Q: What does DFT-PBEsol give for L12 Ni₃Fe in Pm-3m, cubic?
A: The volume is 11 Å³ per atom.
Experiment gives it a volume of 11.14 Å³/atom (diffraction).

Q: What does DFT (LDA) give for HfMn₂ in P6₃/mmc, hexagonal (biaxially strained by +2% in the (11-20) plane)?
A: The volume is 13 Å³ per atom.
Experimentally, unstrained HfMn2 (P63/mmc) has a volume of 14.79 Å³/atom (diffraction).

Task: estimate the DFT-PBEsol result for GaAl2N3 in Cm (+1.5% biaxial strain in the (010) plane).
Answer: volume 11 Å³ per atom

Task: estimate the DFT-PBE result for K₂TaNbO₆ in Fm-3m, cubic.
Answer: volume 13 Å³ per atom

Q: What does PET-OMAD-S+D3(BJ) (machine-learned potential) give for chalcopyrite copper gallium selenide (biaxially strained by +3% in the (001) plane)?
A: The volume is 21 Å³ per atom.
In the lab, unstrained CuGaSe2 (I-42d) shows a volume of 21.76 Å³/atom (293 K, diffraction).

Q: What does DFT-PBE give for HgSiN₂ in I-42d, tetragonal (at a pressure of 2.5 GPa)?
A: The volume is 12 Å³ per atom.

Q: What does PET-MAD-S 1.6 (machine-learned potential) give for Mg2HgZnO4 in P4mm?
A: The volume is 11 Å³ per atom.

Task: estimate the SevenNet-l3i5+D3(BJ) (machine-learned potential) result for 2H-copper indium oxide.
Answer: volume 14 Å³ per atom
In experiments on CuInO2 (R-3m), the volume is 13.60 Å³/atom (diffraction).

Q: What does PET-OMat-S (machine-learned potential) give for In₂GaSb₃ in Imm2, orthorhombic?
A: The volume is 34 Å³ per atom.

Task: estimate the PET-OMat-S (machine-learned potential) result for InScAl₂N₄ in P3m1, trigonal (at a pressure of 9 GPa).
Answer: volume 12 Å³ per atom

Q: What does LAK give for hcp tin?
A: The volume is 30 Å³ per atom.
As measured, Sn (I41/amd) has a volume of 27.06 Å³/atom (298 K, diffraction).

Q: What does PET-OMAD-S (machine-learned potential) give for Sn₂CSe₆ in C222, orthorhombic (at a pressure of 4.5 GPa)?
A: The volume is 29 Å³ per atom.

Q: What does PET-OMat-S (machine-learned potential) give for Sn3C5 in P-43m?
A: The volume is 13 Å³ per atom.

Q: What does DFT-PBEsol give for bismuth antimonide in P4/mmm, tetragonal (starting from the Pm structure)?
A: The volume is 31 Å³ per atom.

Q: What does GFN1-xTB (tight binding) give for WCo₂Ni₂Si₇ in R3m, rhombohedral (biaxially strained by +1% in the (0001) plane) (remark: doubtful: it relaxed to a cell whose proportions differ from the given one's by over 8%)?
A: The volume is 16 Å³ per atom.

Task: estimate the DFT-PBEsol result for scheelite-type silver perrhenate.
Answer: volume 13 Å³ per atom
In experiments on AgReO4 (I41/a), the volume is 14.18 Å³/atom (297 K, diffraction).

Q: What does DFT-PBEsol give for Ni₇Si₄ in P-6m2, hexagonal (biaxially strained by +0.5% in the (0001) plane)?
A: The volume is 11 Å³ per atom.

Task: estimate the DFT-PBEsol result for orthorhombic perovskite strontium zirconium oxide in Pnma, orthorhombic (-1.5% [010] uniaxial strain).
Answer: volume 14 Å³ per atom
Experimentally, unstrained SrZrO3 (Pnma) has a volume of 13.79 Å³/atom (diffraction).

Task: estimate the DFT-PBEsol result for TaMoN₂ in P-3m1, trigonal (biaxially strained by +0.8% in the (10-10) plane).
Answer: volume 10 Å³ per atom

Q: What does PET-OMat-S (machine-learned potential) give for SrHfZn₆Ge₃ in P-6, hexagonal (biaxially strained by +0.8% in the (0001) plane)?
A: The volume is 19 Å³ per atom.

Task: estimate the DFT (LDA) result for ZrSnS₄ in I-4, tetragonal.
Answer: volume 25 Å³ per atom

Q: What does DFT-r2SCAN give for Sc₅InN₆ in Cmmm, orthorhombic (biaxially strained by +2% in the (100) plane)?
A: The volume is 12 Å³ per atom.

Q: What does PET-OMat-S (machine-learned potential) give for fluorite-type purple gold (at a pressure of 3 GPa)?
A: The volume is 18 Å³ per atom.
Measurements on AuAl2 (Fm-3m) at ambient pressure find a volume of 18.00 Å³/atom (diffraction).

Q: What does DFT-r2SCAN give for rutile stannic oxide in P4₂/mnm, tetragonal (biaxially strained by -0.75% in the (110) plane)?
A: The volume is 12 Å³ per atom.
Experiment gives unstrained SnO2 (P42/mnm) a volume of 11.91 Å³/atom (diffraction).